First-principles data

[HSE06] NaGaGeSe3S (P1, #1): calculated E_gap = 3.20 eV
[PBEsol+DMFT] TaNb2Ge6 (C222): calculated E_gap = 0.00 eV
[r²SCAN+SOC] Zr2Zn3In (Pmm2, #25): calculated E_gap = 0.00 eV
[HSE06] Sn3N4 (Pnma, #62): calculated E_gap = 1.40 eV [experiment: Sn3N4 (γ, spinel, Fd-3m): band gap 1.55 eV]
[r²SCAN+rVV10] ZnMoO4 (I41/a): calculated E_gap = 1.99 eV [experiment: ZnMoO4 (wolframite, P2/c): band gap 3.22 eV]
[sX-LDA] ScInGa2N4 (R-3m, #166): calculated E_gap = 2.35 eV
[HSE06] HfVAl (P4/nmm, #129): calculated E_gap = 0.00 eV
[HSE06] Cd3ZnTe3S (Pmm2, #25): calculated E_gap = 1.25 eV
[HISS] Ti3WZn2 (P4/mmm, #123), on the lattice of Ti3WAl2: calculated E_gap = 0.00 eV
[HSE06] Hg2AgAlS4 (I-42m, #121): calculated E_gap = 1.60 eV
[HSEsol] SrMgAu2Si2 (P-3m1): calculated E_gap = 0.00 eV
[optB86b-vdW] LiIrBi2O6 (R3, #146), -3.6% biaxial strain in the (11-20) plane: calculated E_gap = 0.00 eV
[HSE06+D3(BJ)] CdI2-type SiS2: calculated E_gap = 2.24 eV
[DD-RSH-CAM] CdTiTeO6 (P312, #149): calculated E_gap = 5.27 eV
[HSE06] HfTa2AlC4 (Pmmm): calculated E_gap = 0.00 eV
[AM05] KSr2SbO (P4/mmm, #123): calculated E_gap = 0.45 eV
[GW (G0W0 from r²SCAN)] Bi2TaNbO8 (P2): calculated E_gap = 3.41 eV
[HSE03] InAl2BN4 (P-42m, #111), +2% biaxial strain in the (001) plane: calculated E_gap = 2.85 eV
[HSE06] SrCoS2O8 (C2/m, #12): calculated E_gap = 4.92 eV
[GW (G0W0 from HSE06)] ZrCoBi (F-43m): calculated E_gap = 1.30 eV
[HSE06] BiO2 (C2/c, #15), +3% uniaxial strain along [001]: calculated E_gap = 2.21 eV [experiment: unstrained BiO2 (C2/c): optical gap 2.0 eV (at an unstated temperature)]
[HSE06] BaCaZnMg (F-43m): calculated E_gap = 0.00 eV
[WC] CsLiSnF6 (P312, #149): calculated E_gap = 5.63 eV
[HSE06] TiPdGe (P-6m2, #187): calculated E_gap = 0.00 eV